First-principles data

| Formula | Space group | Case | experiment | Functional | Remark | Volume [Å^3/atom] |
|---|---|---|---|---|---|---|
| CdCa2O3 | P-3m1 | - | - | r2SCAN+D4 | - | 13.4 |
| SnZnCa | P6_3mc | under 0.5 GPa pressure | SnZnCa (P63mc) at ambient pressure: volume 23.86 Å³/atom (diffraction) | PET-MAD-S 1.6 (machine-learned potential) | - | 23.4 |
| Zn3Ga2O6 | R3m | - | - | DFT-PBEsol | - | 11.1 |
| SnGe6Si | R3m | - | - | GAM | - | 25.9 |
| BaCuSb | P-6m2 | - | - | PET-OMAD-S (machine-learned potential) | - | 28.2 |
| MoVTi2C4 | P2/m | - | - | DFT-PBEsol | - | 9.6 |
| ZnBaAsI | R-3m | - | - | r2SCAN+D3(BJ) | - | 32.3 |
| Cd4HgS4Te | Imm2 | -2% biaxial strain in the (001) plane | - | DFT (LDA) | - | 25.8 |
| CsSnH2Br | Cm | - | - | HISS | - | 29.9 |
| SnZnP2 | P-4m2 | - | - | DFT-PBEsol | - | 22.3 |
| GeBiTe3 | R-3 | +1.5% uniaxial strain parallel to [1-100] | - | r2SCAN+D3(BJ) | - | 34.1 |
| PdAuSb | F-43m | - | - | DFT-PBEsol | - | 20.8 |
| V5Ni | P2/m | +1.5% biaxial strain in the (001) plane | - | DFT-PBEsol | doubtful: it relaxed to a cell whose proportions differ from the given one's by over 8% | 12.6 |
| Pt2HfMgSr | I-4m2 | - | - | r2SCAN+SOC | - | 22.3 |
| Ni2YbSi2 | I4/mmm | -1.5% (100) biaxial strain | - | DFT-PBEsol | - | 14.2 |
| InP | P4_2/mnm | - | InP (F-43m): volume 25.27 Å³/atom (diffraction) | GFN1-xTB (tight binding) | - | 28.3 |